Task: estimate the HSE06 hybrid DFT result for scandium-site lanthanum (La_{Sc}) in thortveitite (scandium disilicate) (sublattice concentration 1/6).
Answer: lattice constant a 6.629 Å, lattice constant b 8.626 Å, lattice constant c 4.671 Å, mean distance from the doped site to its 6 nearest neighbours 2.448 Å and change in volume per atom 2.928 %

Q: What does HSE06 hybrid DFT give for zinc-site platinum (Pt_{Zn}) in LN-type zinc metatitanate (sublattice concentration 1/8)?
A: The lattice constant a is 5.073 Å, the lattice constant c is 13.85 Å, the mean distance from the doped site to its 6 nearest neighbours is 2.230 Å and the change in volume per atom is 1.926 %.

Q: What does DFT (PBEsol) give for titanium-site molybdenum (Mo_{Ti}) (site 1 of 2) in HfTi5Nb2N8 (hafnium titanium niobium nitride) [I4/mmm, no. 139] (sublattice concentration 1/10)?
A: The lattice constant a is 6.083 Å, the lattice constant c is 8.592 Å, the mean distance from the doped site to its 6 nearest neighbours is 2.195 Å and the change in volume per atom is 0.255 %.

Task: estimate the r2SCAN meta-GGA result for gallium-site tin (Sn_{Ga}) (site 2 of 6) in a sheet of Ga6Te5Se (sublattice concentration 1/18).
Answer: lattice constant a 4.116 Å, lattice constant b 23.39 Å, height between the outermost atoms 5.327 Å, mean distance from the doped site to its 4 nearest neighbours 2.772 Å and change in area per atom 1.633 %

Q: What does DFT (PBEsol) give for CrTi3TaC5 (chromium titanium tantalum carbide) [R3m, no. 160]?
A: The lattice constant a is 3.046 Å and the lattice constant c is 36.63 Å.

Task: estimate the r2SCAN meta-GGA result for Sc2Mn2CSi2 [I4/mmm, no. 139].
Answer: lattice constant a 3.797 Å and lattice constant c 13.51 Å

Q: What does r2SCAN meta-GGA give for SnSi2 (tin silicide) [P2/m, no. 10]?
A: The lattice constant a is 7.137 Å, the lattice constant b is 4.121 Å and the lattice constant c is 10.05 Å.

Task: estimate the r2SCAN meta-GGA result for arsenic-site germanium (Ge_{As}) in InAl2P2As [P63mc, no. 186] (sublattice concentration 1/8).
Answer: lattice constant a 3.990 Å, lattice constant c 19.97 Å, mean distance from the doped site to its 4 nearest neighbours 2.530 Å and change in volume per atom -0.074 %

Task: estimate the r2SCAN meta-GGA result for HfZrMoRh intermetallic [P4mm, no. 99].
Answer: lattice constant a 3.290 Å and lattice constant c 6.595 Å

In the lab, Ca5Sb3 (P63/mcm) shows a = 9.031, c = 7.025 Å (diffraction).
Task: estimate the r2SCAN meta-GGA result for Ca5Sb3 (calcium antimonide) [P63/mcm, no. 193].
Answer: lattice constant a 9.056 Å and lattice constant c 6.985 Å

Task: estimate the r2SCAN meta-GGA result for Si substituting for Ge in LaAg2SnGe [I4mm] (1 in 5).
Answer: lattice constant a 4.460 Å, lattice constant c 11.39 Å, mean distance from the doped site to its 5 nearest neighbours 2.578 Å and change in volume per atom -0.538 %

Q: What does DFT (PBEsol) give for Fe6CoPt intermetallic [P4/mmm, no. 123]?
A: The lattice constant a is 4.043 Å and the lattice constant c is 5.766 Å.

Task: estimate the r2SCAN meta-GGA result for tungsten-site silver (Ag_{W}) in MoPt2-type WPt2 (sublattice concentration 1/9).
Answer: lattice constant a 2.774 Å, lattice constant b 3.956 Å, lattice constant c 8.344 Å, mean distance from the doped site to its 12 nearest neighbours 2.821 Å and change in volume per atom 0.609 %

Task: estimate the HSE06 hybrid DFT result for VNbO4 (vanadium niobium oxide) [C2/c, no. 15].
Answer: lattice constant a 6.560 Å, lattice constant b 10.29 Å and lattice constant c 4.860 Å

Q: What does r2SCAN meta-GGA give for BaInAs (barium indium arsenide) [Pnma, no. 62]?
A: The lattice constant a is 7.944 Å, the lattice constant b is 5.066 Å and the lattice constant c is 9.620 Å.

Q: What does r2SCAN meta-GGA give for ScTiNi4Ga2 [P-6m2]?
A: The lattice constant a is 4.010 Å and the lattice constant c is 7.850 Å.

Measurements on PdAl (P213) find a = 4.867 Å (FeSi type (B20), high-temperature phase).
Q: What does DFT (PBEsol) give for PdAl [P213]?
A: The lattice constant a is 4.850 Å.

Q: What does r2SCAN meta-GGA give for Si substituting for As in LiSeAsS [Cm] (12.5% Si)?
A: The lattice constant a is 5.454 Å, the lattice constant b is 5.309 Å, the lattice constant c is 5.693 Å, the mean distance from the doped site to its nearest neighbour is 2.078 Å and the change in volume per atom is -0.083 %.

Q: What does r2SCAN meta-GGA give for Ti substituting for Ta in TaIrSi [Pnma] (1 in 8)?
A: The lattice constant a is 6.386 Å, the lattice constant b is 3.789 Å, the lattice constant c is 7.262 Å, the mean distance from the doped site to its 15 nearest neighbours is 2.942 Å and the change in volume per atom is -0.195 %.

Q: What does r2SCAN meta-GGA give for PtCu6Zn intermetallic [P4/mmm, no. 123]?
A: The lattice constant a is 5.169 Å and the lattice constant c is 3.657 Å.

Measurements on MgGeO3 (C2/c) find a = 9.604, b = 8.937, c = 5.16 Å (298 K, X-ray powder diffraction, on the paper's own axes).
Task: estimate the r2SCAN meta-GGA result for clinoenstatite-type magnesium metagermanate.
Answer: lattice constant a 9.603 Å, lattice constant b 8.931 Å, lattice constant c 5.163 Å and β of the conventional cell 100.8 °

Experiment gives TiPd3 (P63/mmc) a = 5.489, c = 8.964 Å.
Task: estimate the r2SCAN meta-GGA result for Ni3Ti-type TiPd3.
Answer: lattice constant a 5.506 Å and lattice constant c 8.990 Å

When Pb (Fm-3m) is measured, the density is 11.34 g/cm³ (cast).
Q: What does r2SCAN meta-GGA give for Pb [I41/amd]?
A: The lattice constant a is 6.238 Å, the lattice constant c is 3.307 Å, the density is 10.69 g/cm³, the mean distance to the nearest neighbour is 3.227 Å and the mean distance from Pb to its 6 nearest neighbours is 3.254 Å.

Q: What does r2SCAN meta-GGA give for nitrogen-site chlorine (Cl_{N}) (site 1 of 5) in TaW3MoN5 (tantalum tungsten molybdenum nitride) [P3m1, no. 156] (sublattice concentration 1/20)?
A: The lattice constant a is 2.897 Å, the lattice constant c is 14.57 Å, the mean distance from the doped site to its 6 nearest neighbours is 2.421 Å and the change in volume per atom is 2.826 %.

Q: What does r2SCAN meta-GGA give for gallium-site tin (Sn_{Ga}) in ordered Sc3In0.5Ga0.5 [P4/mmm, no. 123] (sublattice concentration 1/4)?
A: The lattice constant a is 4.472 Å, the lattice constant c is 8.920 Å, the mean distance from the doped site to its 12 nearest neighbours is 3.166 Å and the change in volume per atom is 1.104 %.

Q: What does r2SCAN meta-GGA give for MgLa4Cu intermetallic [P4/mmm, no. 123]?
A: The lattice constant a is 3.782 Å and the lattice constant c is 12.98 Å.

Task: estimate the r2SCAN meta-GGA result for zinc-site gallium (Ga_{Zn}) in LaZnC (lanthanum zinc carbide) [C2/m, no. 12] (sublattice concentration 1/8).
Answer: lattice constant a 7.738 Å, lattice constant b 4.018 Å, lattice constant c 8.119 Å, mean distance from the doped site to its 3 nearest neighbours 2.446 Å and change in volume per atom 0.105 %

Q: What does r2SCAN meta-GGA give for zinc-site aluminum (Al_{Zn}) in RuZn4 intermetallic [I4/m, no. 87] (sublattice concentration 1/20)?
A: The lattice constant a is 6.314 Å, the lattice constant c is 3.424 Å, the mean distance from the doped site to its 12 nearest neighbours is 2.704 Å and the change in volume per atom is 0.170 %.

Task: estimate the r2SCAN meta-GGA result for Sb substituting for Si (site 1 of 3) in Ge3Si [P3] (16.7% Sb).
Answer: lattice constant a 6.933 Å, lattice constant c 6.549 Å, mean distance from the doped site to its 4 nearest neighbours 2.625 Å and change in volume per atom 3.082 %

Task: estimate the r2SCAN meta-GGA result for YZrAs (yttrium zirconium arsenide) [P4/nmm, no. 129].
Answer: lattice constant a 4.121 Å and lattice constant c 7.910 Å

Task: estimate the r2SCAN meta-GGA result for Co substituting for Ag in AgNiTe2 [R-3m] (1 in 7).
Answer: lattice constant a 3.829 Å, lattice constant c 20.48 Å, mean distance from the doped site to its 6 nearest neighbours 2.577 Å and change in volume per atom -0.032 %

Task: estimate the r2SCAN meta-GGA result for VRuRhZn intermetallic [F-43m, no. 216].
Answer: lattice constant a 5.961 Å, density 10.05 g/cm³, mean distance to the nearest neighbour 2.581 Å and shortest distance between two atoms 2.581 Å